Simulation summary

crystal & symmetry & system & functional & remark & result & measured \\
\hline
Ca4Al6O13 & I-43m & - & HSE & - & a 8.798 Å; crystal density 2.585 g/cm^3; average nearest-neighbor distance ⟨d$_{NN}$⟩ 1.868 Å & a = 8.86 Å (X-ray diffraction), density 2.5 g/cm³ (sodalite type, single crystal, directly measured density) \\
LaYO3 & P3m1 & -0.75% biaxial strain in the (0001) plane & r²SCAN & - & a 3.772 Å; lattice constant c 6.042 Å; crystal density 6.151 g/cm^3; average nearest-neighbor distance ⟨d$_{NN}$⟩ 2.325 Å; distance from oxygen to the closest atom in its first coordination shell 2.226 Å; maximum first-shell O–neighbour separation r$_{max}$ 3.129 Å & - \\
Fr$_{2}$ZnF$_{5}$ & P4/mmm & -1% uniaxial deformation along [110] & r²SCAN & - & a 6.567 Å; lattice constant c 4.191 Å; crystal density 5.571 g/cm^3; average nearest-neighbor distance ⟨d$_{NN}$⟩ 2.231 Å; distance from francium to the closest atom in its first coordination shell 3.146 Å; maximum first-shell Fr–neighbour separation r$_{max}$ 3.284 Å & - \\
Mg$_{2}$ScPd$_{2}$ & C2/m & - & GGA-PBEsol & - & a 7.856 Å; b-axis length 4.547 Å; lattice constant c 5.484 Å; crystal density 5.895 g/cm^3; average nearest-neighbor distance ⟨d$_{NN}$⟩ 2.736 Å; angle β between the conventional lattice vectors a and c 118.2 degrees & - \\
B20 CrGe & P2$_{1}$3 & - & GGA-PBEsol & - & a 4.700 Å; crystal density 7.971 g/cm^3; average nearest-neighbor distance ⟨d$_{NN}$⟩ 2.379 Å & a = 4.798 Å \\
Ag$_{10}$PtAu & Fmmm & - & r²SCAN & doubtful: the k-mesh, or the interpolation on it, may be too coarse & a 5.728 Å; b-axis length 8.284 Å; lattice constant c 17.27 Å & - \\
CaCo$_{2}$P$_{2}$ & I4/mmm & - & r²SCAN & - & a 3.841 Å; lattice constant c 9.517 Å; crystal density 5.202 g/cm^3; average nearest-neighbor distance ⟨d$_{NN}$⟩ 2.372 Å & a = 3.858, c = 9.593 Å \\
rhombohedral ordered In$_{0.25}$Ga$_{0.25}$Al$_{0.5}$N & R3m, #160 & - & GGA-PBEsol & - & a 3.216 Å; lattice constant c 31.82 Å; crystal density 5.146 g/cm^3; average nearest-neighbor distance ⟨d$_{NN}$⟩ 1.926 Å & - \\
Al4P3Sb & R3m & - & r²SCAN & - & a 3.987 Å; lattice constant c 39.27 Å; crystal density 2.973 g/cm^3; average nearest-neighbor distance ⟨d$_{NN}$⟩ 2.400 Å; distance from antimony to the closest atom in its first coordination shell 2.558 Å; maximum first-shell Sb–neighbour separation r$_{max}$ 2.652 Å & - \\
Ti2NbSi2 & P4/mbm & -1.5% uniaxial strain along [110] & r²SCAN & - & a 6.661 Å; lattice constant c 3.437 Å; crystal density 5.332 g/cm^3; average nearest-neighbor distance ⟨d$_{NN}$⟩ 2.494 Å; distance from niobium to the closest atom in its first coordination shell 2.617 Å; maximum first-shell Nb–neighbour separation r$_{max}$ 2.643 Å & - \\
GeBi$_{4}$Te$_{7}$ & P$\bar{3}$m1 & - & r2SCAN+rVV10 & - & a 4.359 Å; lattice constant c 24.41 Å; crystal density 7.449 g/cm^3; average nearest-neighbor distance ⟨d$_{NN}$⟩ 3.058 Å; distance from tellurium to the closest atom in its first coordination shell 3.005 Å; maximum first-shell Te–neighbour separation r$_{max}$ 3.264 Å & a = 4.352, c = 23.925 Å (hexagonal), density 7.61 g/cm³ (hexagonal) \\
Ag$_{2}$Al$_{2}$SSe$_{3}$ & C2 & +2.4% uniaxial deformation along [100] & r²SCAN & - & a 12.52 Å; b-axis length 5.911 Å; lattice constant c 5.852 Å; crystal density 4.696 g/cm^3; average nearest-neighbor distance ⟨d$_{NN}$⟩ 2.390 Å; distance from sulfur to the closest atom in its first coordination shell 2.280 Å & - \\
KLi$_{2}$P & R$\bar{3}$m & - & r²SCAN & - & a 4.292 Å; lattice constant c 16.46 Å; crystal density 1.592 g/cm^3; average nearest-neighbor distance ⟨d$_{NN}$⟩ 2.646 Å & - \\
SnSiO$_{4}$ & I$\bar{4}$ & - & r²SCAN & - & a 5.251 Å; lattice constant c 7.781 Å; crystal density 3.263 g/cm^3; average nearest-neighbor distance ⟨d$_{NN}$⟩ 1.677 Å; distance from tin to the closest atom in its first coordination shell 1.936 Å; maximum first-shell Sn–neighbour separation r$_{max}$ 1.936 Å & - \\
ScInAl$_{2}$N$_{4}$ & C2/m & P = 2 GPa & r²SCAN & - & a 10.19 Å; b-axis length 3.054 Å; lattice constant c 5.245 Å; crystal density 5.571 g/cm^3; average nearest-neighbor distance ⟨d$_{NN}$⟩ 2.104 Å; distance from nitrogen to the closest atom in its first coordination shell 2.057 Å & - \\
K$_{2}$AgSb & Cmcm & -2.25% uniaxial deformation along [100] & r²SCAN & - & a 10.25 Å; b-axis length 8.373 Å; lattice constant c 6.279 Å; crystal density 3.794 g/cm^3; average nearest-neighbor distance ⟨d$_{NN}$⟩ 3.107 Å; distance from antimony to the closest atom in its first coordination shell 2.705 Å & - \\
FeAuNi & I4mm & - & r²SCAN & - & a 2.719 Å; lattice constant c 10.96 Å; crystal density 12.77 g/cm^3; average nearest-neighbor distance ⟨d$_{NN}$⟩ 2.551 Å & - \\
RbKPdBr$_{4}$ & Pmmm & P = 3 GPa & HSE & - & a 4.182 Å; b-axis length 7.130 Å; lattice constant c 7.285 Å; crystal density 4.209 g/cm^3; average nearest-neighbor distance ⟨d$_{NN}$⟩ 2.681 Å; distance from potassium to the closest atom in its first coordination shell 3.260 Å & - \\
Ti$_{2}$AuB$_{2}$ & Cmmm & - & r²SCAN & - & a 3.049 Å; b-axis length 11.39 Å; lattice constant c 3.384 Å; crystal density 8.882 g/cm^3; average nearest-neighbor distance ⟨d$_{NN}$⟩ 2.118 Å & - \\
Cd$_{2}$Ag$_{3}$ & Immm & -1.5% uniaxial deformation along [001] & r²SCAN & - & a 2.973 Å; b-axis length 4.180 Å; lattice constant c 14.76 Å; crystal density 9.934 g/cm^3; average nearest-neighbor distance ⟨d$_{NN}$⟩ 2.915 Å; distance from cadmium to the closest atom in its first coordination shell 2.907 Å & - \\
HfZr$_{2}$S$_{2}$Se$_{4}$ & P3m1 & P = 1.5 GPa & r2SCAN+D3(BJ) & - & a 3.708 Å; lattice constant c 17.74 Å; crystal density 5.826 g/cm^3; average nearest-neighbor distance ⟨d$_{NN}$⟩ 2.615 Å; distance from zirconium to the closest atom in its first coordination shell 2.552 Å; maximum first-shell Zr–neighbour separation r$_{max}$ 2.682 Å & - \\
TiTa2C3 & C2/m & - & r²SCAN & - & a 5.414 Å; b-axis length 9.379 Å; lattice constant c 3.128 Å; crystal density 11.42 g/cm^3; average nearest-neighbor distance ⟨d$_{NN}$⟩ 2.198 Å; mean interatomic distance between titanium and its 6 nearest neighbouring atoms 2.202 Å & - \\
NbPt$_{2}$ & I4/mmm & - & r²SCAN & - & a 3.400 Å; lattice constant c 8.424 Å; crystal density 16.47 g/cm^3; average nearest-neighbor distance ⟨d$_{NN}$⟩ 2.749 Å & - \\
AlN & Fm-3m & - & r²SCAN & - & a 4.034 Å; crystal density 4.148 g/cm^3; average nearest-neighbor distance ⟨d$_{NN}$⟩ 2.017 Å; distance from aluminum to the closest atom in its first coordination shell 2.017 Å; maximum first-shell Al–neighbour separation r$_{max}$ 2.017 Å & a = 4.045 Å (rock-salt (B1), X-ray powder diffraction); AlN (2H, P63mc): density 3.26 g/cm³ \\